According to r2SCAN, Pd3Pt2 (I4/mmm) has a ΔHf of -0.03 eV atom⁻¹.
At the r2SCAN level, the (001) surface of NaBa3O2 (P21/m) shows a surface energy per unit area of 0.17 J m⁻².
According to r2SCAN, from the Fermi surface, Pt2B (P63/mmc) has an average plasma frequency ωp of 5.97 eV.
According to the Boltzmann equation for a metal (on r2SCAN's electron-phonon coupling, with PBEsol's spin-orbit correction), Y4SnN3 (P63/mmc) has a conduction-electron mean free path at room temperature calculated with r2SCAN plus any correction for spin-orbit interaction of 12.0 nm, an intrinsic (phonon-limited) resistivity ρ at room temperature of 28.89 μΩ cm, a r2SCAN resistivity of a square wire of width 8 nm at room temperature, including any spin-orbit correction of 39.4 μΩ cm, a τ_Drude (300 K, r2SCAN, SOC-corrected where applicable) of 15.5 fs, a r2SCAN electrical resistivity anisotropy ratio (max/min, including any SOC correction) of 6.70 and an electrical resistivity due to phonon scattering at room temperature in the direction of highest conductivity (r²SCAN plus any spin-orbit coupling correction) of 20.70 μΩ cm.
According to r2SCAN, BaTa2O6 (Pbam) (temperature: 300, grain: 20) has a lattice thermal conductivity along the most conductive direction at room temperature (BTE, r2SCAN) of 9.10 W/m·K, an isotropic average of the lattice thermal conductivity tensor at room temperature without isotopic disorder (phonon Boltzmann equation, r2SCAN meta-GGA) of 4.70 W/m·K, a 4ph scattering rate Γ_4ph normalised by the total rate for heat-carrying modes at room temperature (BTE with r2SCAN force constants) of 7.1 %, a phonon MFP at 50% of cumulative κL at room temperature from the Boltzmann transport equation with r2SCAN of 8.4 nm, a lattice thermal conductivity along the a axis at room temperature from the Boltzmann transport equation with r2SCAN of 2.63 W/m·K and a lattice thermal conductivity along [001] at room temperature obtained by solving the BTE with r2SCAN force constants of 9.10 W/m·K.
In the lab, BaO (Fm-3m) shows a thermal conductivity of 2.3 W/(m K) (300 K) and a thermal conductivity of 3 W/(m K) (300 K, experimental value quoted from Landolt-Börnstein). According to r2SCAN, NiAs-type BaO (P63/mmc) has a lattice thermal conductivity along the a axis at room temperature from the Boltzmann transport equation with r2SCAN of 4.23 W/m·K, a lattice thermal cond. κ_latt ∥ b (T = 300 K, r2SCAN, Boltzmann eq.) of 4.23 W/m·K, a lattice thermal conductivity along [001] at room temperature obtained by solving the BTE with r2SCAN force constants of 4.99 W/m·K, a phonon MFP at 50% of cumulative κL at room temperature from the Boltzmann transport equation with r2SCAN of 9.0 nm, an isotropic average of the lattice thermal conductivity tensor at room temperature without isotopic disorder (phonon Boltzmann equation, r2SCAN meta-GGA) of 4.49 W/m·K and a 4ph scattering rate Γ_4ph normalised by the total rate for heat-carrying modes at room temperature (BTE with r2SCAN force constants) of 9.9 %.
At the r2SCAN level, the (001) surface of Y5HfN5 (C2/m) shows a surface energy per unit area of 1.47 J m⁻².
At the r2SCAN, intrinsic part, bands filled at 300 K level, Y3SbTe2 (Immm) shows a SHC for spin along the spin-current direction (r2SCAN) of 15 ħ/e S/cm and a spin Hall conductivity (r2SCAN) of -34 ħ/e S/cm.